With HSE06, we obtain for rhenium tetraboride [P63/mmc] an a-axis lattice constant of 2.913 Å and a lattice constant c of 10.770 Å. In the lab, ReB4 (P63/mmc) shows a = 2.93, c = 10.815 Å (hexagonal, puckered boron layers linked by B2 dumbbells, 300 K, synchrotron powder XRD).
Calculations on Ba2YInSe5 [Cmc21] (on the r2SCAN+rVV10 structure) with G0W0 from PBE yield a calculated direct band gap of 2.25 eV. In experiments on it, the band gap is 2.31 eV (powder, diffuse reflectance).
With r2SCAN+D3, we obtain for beta-sodium tetrahydridoborate [P42/nmc] a shear modulus (isotropic average) of 13.8 GPa, an E_iso of 34.9 GPa and an isotropic Poisson's ratio of 0.261.
Calculations on huanzalaite (magnesium wolframate) (r2SCAN-optimized structure) with r2SCAN0 yield a calculated band gap E_g of 5.92 eV. Measurements on it find a band gap of 4.06 eV (wolframite, monoclinic).
With BEEF-vdW, we obtain for HfRh [Pm-3m] a cell volume per atom of 17.6 A^3/atom. Experiment gives it a volume of 16.80 Å³/atom (diffraction).
With rev-vdW-DF2, we obtain for A15 trimolybdenum silicide a C33 of 480 GPa, a C44 of 111 GPa and a C66 of 111 GPa. In the lab, it shows a C44 of 130 GPa (single crystal, nanoindentation).
With MS2, we obtain for pyrite ferrous disulfide [Pa-3] a C33 of 384 GPa, a C44 of 119 GPa and a C66 of 119 GPa. As measured, it has a C44 of 109.4 GPa (cubic, single crystal).
Calculations on ZnTm2S4 [Pnma] with vdW-DF3-opt2 yield an a-axis lattice constant of 13.253 Å, a cell length b of 7.718 Å and a lattice constant c of 6.251 Å. In experiments on it, a = 13.308, b = 7.769, c = 6.285 Å (diffraction, on the paper's own axes).
Calculations on L21 MnRh2Ge with r2SCAN yield an a-axis lattice constant of 6.036 Å. Experiment gives it a = 5.993 Å (L21, 298 K).
Calculations on CoTiO3 [R-3] (on the r2SCAN+rVV10 structure) with HSE06 (remark: on the structure from r²SCAN+rVV10) yield a high-frequency relative permittivity of 5.27. Measurements on it find an electronic permittivity of 4.08 (ilmenite, single crystal, along c, 300 K, far-infrared reflectivity fit).
With HSE06 with spin-orbit coupling, we obtain for rock-salt NaCl [Fm-3m] (on the r2SCAN structure) a calculated band gap E_g of 6.51 eV. Experiment gives NaCl (Fm-3m) a band gap of 8.6 eV (298 K).
With PBE+D3, we obtain for alpha-caesium chloride (remark: of the electrons alone, at long wavelengths) a refractive index n of 1.68 and a birefringence Δn of 0.000. Measurements on it find a refractive index of 1.619 (long-wavelength limit, n infinity; eightfold-coordinated structure).